DFT results

Crystal	Symmetry	Case	Method	Result	experimental value
Zr₃Fe₄Sb₂	P6̄2m	-	GGA-PBEsol	lattice constant a 6.562 Å; lattice constant c 3.938 Å; mass density 8.376 g/cc; mean nearest-neighbour distance 2.482 Å; min. Zr–1NN distance 2.444 Å; largest Zr–ligand distance in the first coordination shell 2.444 Å	-
Cd6Te5Se	P31m	+2.4% biaxial strain in the (0001) plane	GGA-PBE	lattice constant a 8.203 Å; lattice constant c 7.452 Å; mass density 5.321 g/cc; mean nearest-neighbour distance 2.815 Å; min. Se–1NN distance 2.714 Å; largest Se–ligand distance in the first coordination shell 2.747 Å	-
Ga2AlAs3	Imm2	-	GGA-PBE	lattice constant a 4.066 Å; unit-cell parameter b 12.18 Å; lattice constant c 5.736 Å; mass density 4.572 g/cc; mean nearest-neighbour distance 2.483 Å; min. Ga–1NN distance 2.488 Å	-
GeSi₂O₆	C222	+1% uniaxial strain along [001]	GGA-PBE	lattice constant a 5.178 Å; unit-cell parameter b 9.095 Å; lattice constant c 5.782 Å; mass density 2.742 g/cc; mean nearest-neighbour distance 1.648 Å; mean transverse normal strain -0.434 %	-
Sc₃Ta₃Al₂N₂	Amm2	+2% uniaxial strain along [100]	GGA-PBEsol	lattice constant a 8.785 Å; unit-cell parameter b 3.197 Å; lattice constant c 10.99 Å; mass density 8.172 g/cc; mean nearest-neighbour distance 2.293 Å; min. N–1NN distance 2.140 Å	-
wurtzite LiBr	-	-4.5% uniaxial strain along [1-100]	GGA-PBEsol	lattice constant a 4.025 Å; lattice constant c 6.677 Å; mass density 2.978 g/cc; mean nearest-neighbour distance 2.498 Å; min. Li–1NN distance 2.498 Å; largest Li–ligand distance in the first coordination shell 2.516 Å	unstrained LiBr (Fm-3m): density 3.47 g/cm³ (single crystal, 298 K)
ordered PbHf₀.₅Ti₀.₅O₃	P4mm	-	GGA-PBEsol	lattice constant a 5.631 Å; lattice constant c 4.188 Å; mass density 9.214 g/cc; mean nearest-neighbour distance 2.044 Å; min. Pb–1NN distance 2.537 Å; largest Pb–ligand distance in the first coordination shell 2.859 Å	-
SbBN₂	P3̄m1	-	rev-vdW-DF2	lattice constant a 2.861 Å; lattice constant c 15.85 Å; mass density 4.746 g/cc; mean nearest-neighbour distance 1.843 Å; min. B–1NN distance 1.652 Å; largest B–ligand distance in the first coordination shell 1.652 Å	-
MgLa2TiO6	P21/c	+2% uniaxial strain along [100]	GGA-PBE	lattice constant a 5.689 Å; unit-cell parameter b 5.616 Å; lattice constant c 9.698 Å; mass density 5.894 g/cc; mean nearest-neighbour distance 2.078 Å; min. O–1NN distance 1.973 Å	MgLa2TiO6 (P21/c): a = 5.564 Å (powder XRD, on the paper's own axes)
SrAl₂TiO₆	Imm2	at 3 GPa	GGA-PBE	lattice constant a 5.391 Å; unit-cell parameter b 7.401 Å; lattice constant c 5.125 Å; mass density 4.636 g/cc; mean nearest-neighbour distance 1.921 Å; average Ti-site bond length (5 nearest neighbors) 1.992 Å	-
Li₂AuGe	F4̄3m	-	GGA-PBEsol	lattice constant a 6.145 Å; mass density 8.114 g/cc; mean nearest-neighbour distance 2.661 Å	a = 6.17 Å (diffraction)
CuAu-type Ga₀.₅In₀.₅As	-	+1% biaxial strain in the (001) plane	GGA-PBEsol	lattice constant a 4.190 Å; lattice constant c 5.843 Å; mass density 5.414 g/cc; mean nearest-neighbour distance 2.523 Å; min. As–1NN distance 2.490 Å; largest As–ligand distance in the first coordination shell 2.621 Å	-
CrW₂CN₂	Amm2	-1% uniaxial strain along [100]	GGA-PBEsol	lattice constant a 2.734 Å; unit-cell parameter b 2.834 Å; lattice constant c 14.60 Å; mass density 13.49 g/cc; mean nearest-neighbour distance 2.116 Å; min. C–1NN distance 2.152 Å	-
Sr₂CrVO₆	Fm3̄m	-	PBE+U	lattice constant a 7.802 Å	-
SiO2	P6222	-	r²SCAN	lattice constant a 5.062 Å; lattice constant c 5.544 Å; mass density 2.433 g/cc; mean nearest-neighbour distance 1.609 Å	a = 4.999, c = 5.457 Å (β-quartz (high temperature), high-temperature phase), density 2533 kg/m³ (β-quartz, high-temperature phase)
ordered Li₂Si₀.₅Ge₀.₅O₃	Cm	+2.4% uniaxial strain along [001]	GGA-PBEsol	lattice constant a 5.391 Å; unit-cell parameter b 9.451 Å; lattice constant c 4.873 Å; mass density 3.003 g/cc; mean nearest-neighbour distance 1.758 Å; min. Si–1NN distance 1.610 Å	-